Computed values

At the vdW-DF-cx level, yttrium aluminum garnet (Y$_{3}$Al$_{5}$O$_{12}$) shows a computed E$_{g}$ of 4.6 eV. In the lab, it shows an optical gap of 6.2 eV (garnet, approximate, ultraviolet absorption). According to QSGW with the vertex, Bi$_{3}$(TeO$_{6}$)(BO$_{3}$) (#173) (using the r²SCAN-relaxed structure) has a computed E$_{g}$ of 5.1 eV. According to vdW-DF3-opt2, KTaO3 (Pm-3m) has a computed E$_{g}$ of 2.1 eV. In the lab, KTaO3 (Pm-3m) shows a band gap of 3.6 eV (powder, diffuse reflectance absorption spectroscopy). At the r2SCANh level, Pb$_{2}$Nb$_{2}$O$_{3}$(SeO$_{3}$)$_{4}$ (#15) shows a computed E$_{g}$ of 3.8 eV. Experimentally, Pb2Nb2O3(SeO3)4 (monoclinic) has a band gap of 3.15 eV. According to r2SCANh, zircon-type YAsO$_{4}$ (using the r²SCAN-relaxed structure) has a computed E$_{g}$ of 5.8 eV. According to HSE06+D3, Pd3P2S8 (P-3m1) has a computed E$_{g}$ of 2.6 eV. Experimentally, it has a band gap of 2.12 eV. At the PBE+D3 level, baryte (BaSO$_{4}$) shows a computed E$_{g}$ of 6.2 eV. According to G₀W₀@r2SCAN+U with spin-orbit coupling, calcite-type VBO3 (R-3c) (on the r2SCAN+U structure) has a computed E$_{g}$ of 2.4 eV. According to G₀W₀@r2SCAN, beta-SrCN$_{2}$ (using the r²SCAN-relaxed structure) has a computed E$_{g}$ of 5.5 eV. According to optB86b-vdW, galaxite (MnAl$_{2}$O$_{4}$) has a computed E$_{g}$ of 2.4 eV. According to r2SCAN+U+rVV10, VOCl (#59) has a computed E$_{g}$ of 1.6 eV. In the lab, it shows a band gap of 2.0 eV (bulk). According to LC-ωPBE, monoclinic HfO$_{2}$ (using the r²SCAN-relaxed structure) has a computed E$_{g}$ of 11.3 eV. Experimentally, it has a band gap of 6.0 eV (monoclinic, approximate). According to BEEF-vdW, BaPd(IO$_{3}$)$_{4}$ (#1) has a computed E$_{g}$ of 1.9 eV. Experimentally, it has a band gap of 1.97 eV (UV-vis diffuse reflectance). At the revPBE+D3 level, Na2O (Fm-3m) shows a computed E$_{g}$ of 2.2 eV. According to G₀W₀@r2SCAN, plus r2SCAN's shift by spin-orbit coupling, HgIn$_{2}$Se$_{4}$ (#82) (r2SCAN+rVV10 optimized structure) has a computed E$_{g}$ of 1.5 eV. In experiments on it, the band gap is 1.58 eV (experimental column of Table 2). According to PBE0, SrBi2Nb2O9 (Cmc21) has a computed E$_{g}$ of 4.5 eV. Experiment gives it a band gap of 3.43 eV (orthorhombic).